The (001) surface of CeHf7O16 (P1) was studied in r2SCAN+rVV10, where its E_surf equals 1.8 J/m^2. Within DFT (r2SCAN), Ti₂In₂N (P3̄m1) is found to have a net magnetic moment μ of 0.0 μB per atom. Within r2SCAN+U, CaMo2O4 (Fd-3m) is found to have a maximum atomic magnetic moment μ_max of 1.77 μ_B, a magnetic polarization J of 0.00 T and a magnetic energy difference ΔE = E_other − E_FM (lowest-energy other order) of -81 meV per magnetic atom. Ca3V2O8 (Cmce) was studied in hybrid DFT (HSE06), where its mean atomic volume equals 14 Å³ per atom. Within the bands' velocities (r2SCAN, with PBEsol's spin-orbit correction), HfAs (Fm-3m) (spin-orbit: if heavy) is found to have a plasma frequency (r2SCAN, with any SOC correction) of 6.58 eV. Within DFT (r2SCAN), the (011) surface of Ca2PtN2 (Immm) is found to have a WF of 1.9 eV. AuIn₅Se₄S₄ (P4̄2m) was studied in r2SCAN+rVV10, where its E_form equals -0.6 eV atom⁻¹. Experimentally, Sr2SnO4 (Cmce) has an optical gap of 4.6 eV (roughly, at an unstated temperature, by optical absorption). Within DFT (r2SCAN), Sr2SnO4 (P42/ncm) is found to have a computed band-gap energy of 3.6 eV. Within DFT (r2SCAN), Y5Zn2Sb (I4/mcm) is found to have a net magnetic moment μ of 0.0 μB per atom. Within DFT (r2SCAN), Mn₂AlCr₃Se₈(011̄5) surface (R3̄m) (remark: may be polar) is found to have an E_surf of 0.7 J/m^2. BaPd₂S₄(102̄) surface (P2₁/m) was studied in r2SCAN+rVV10, where its E_surf equals 0.8 J/m^2. barium cobalt arsenate (BaCo₂(AsO₄)₂) (R3̄) was studied in PBEsol+DMFT at 600 K with no U on the anions, where its photon energy at α = 5 × 10⁴ cm⁻¹ for an insulator in DMFT equals 4.0 eV, its α_DMFT(λ = 633 nm) equals 0.0 per μm, its DMFT-calculated reflectivity R at λ = 633 nm equals 11 %, its PM-state gap in the DMFT optical-response calculation equals 2.0 eV and its DMFT solar absorptance of an insulating film 200 nm thick equals 2 %. La₂Zn₂O₅ (Pnma) (gap: HSE06, wavelength: 589, thickness: 500) was studied in an independent-particle absorption spectrum (r2SCAN, shifted to HSE06's gap), where its computed blueshift of the optical absorption onset from the electronic band gap equals 1.59 eV, its refractive index at a wavelength of 589 nm equals 2.06 and its optical anisotropy Δn (589 nm) equals 0.036. In the lab, GaS (P63/mmc) shows a volume of 21.57 Å³/atom (diffraction). 2H-gallium monosulfide was studied in HSE06+D3, where its mean atomic volume equals 21 Å³ per atom. Within DFT (r2SCAN), YNi₃ZnAl (P6̄2m) is found to have an average interband ε_2 from 800 to 2500 nm of 41.3, an average C_abs/V of a small sphere in water (λ = 700–1350 nm) of 4.1 μm² per μm³ and an average C_abs/V of a small sphere in water (λ = 400–700 nm) of 19.7 μm² per μm³. When ZrN (NaCl type, Fm-3m) is measured, the shear modulus is 159 GPa. When ZrN (fcc, Fm-3m) is measured, the Young's modulus is 510 GPa. ZrN (P63/mmc) was studied in DFT (r2SCAN), where its shear modulus equals 175 GPa and its modulus of elasticity in tension equals 427 GPa. Within DFT (r2SCAN), LiNbN2 (Pnma) is found to have a shear modulus of 63 GPa and a modulus of elasticity in tension of 160 GPa. Within r2SCAN+rVV10 with the gap of HSE06, with independent particles, PaVO5 (C2/c) is found to have a k (film, λ = 365 nm) of 0.00 and a real part of the film's complex refractive index at 365 nm of 2.26. Sr2CuTeO6 (I4/m) was studied in hybrid DFT (HSE06) (remark: without scattering by spins), where its lattice thermal conductivity along the a axis at 300 K from the Boltzmann transport equation with HSE06 equals 2.24 W/(m·K), its κ_lat along the b axis at 300 K from the phonon Boltzmann equation in HSE06 equals 2.24 W/(m·K), its lattice thermal cond. κ_latt ∥ c (T = 300 K, HSE06, Boltzmann eq.) equals 1.76 W/(m·K), its Tr(κ_L)/3 of the isotope-pure crystal at 300 K from the phonon Boltzmann equation with HSE06 equals 2.08 W/(m·K) and its highest principal lattice thermal conductivity at 300 K from the Peierls–Boltzmann equation with the HSE06 hybrid functional equals 2.24 W/(m·K). Tl2PdF6 (Fm-3m) was studied in hybrid DFT (HSE06), where its computed direct gap E_g^dir equals 2.80 eV. ordered Mg₀.₅Cd₀.₂₅Zn₀.₂₅Se (I4̄) was studied in DFT (r2SCAN), where its volumetric mass density equals 4.34 g/cm³, its E_hull (compound itself excluded from the hull) equals 12 meV atom⁻¹ and its cohesive energy equals 3.14 eV atom⁻¹. Within RPBE, ScHf3N4 (Pm-3m) (compare: mixture) is found to have a RPBE equilibrium volume of 11.86 Å³ per atom and a RPBE enthalpy of formation ΔH_f at 0 K of -1.578 eV atom⁻¹. Within DFT (r2SCAN), cubic SrNbO₃ is found to have a smallest principal value of ħω_p of 4.81 eV, a principal plasma energy ratio ħω_p,mid/ħω_p,max of 1, a solar-weighted absorptance of a planar surface of 34 %, a visible light transmittance of a film 10 nm thick of 97 %, a plasmonic quality factor −ε_1/ε_2 at 633 nm of 5.26 and an optical reflectance for 633 nm light of 83 %. Within DFT (r2SCAN), Sc₃MgIn (Cmcm) is found to have an E_form of -0.3 eV atom⁻¹.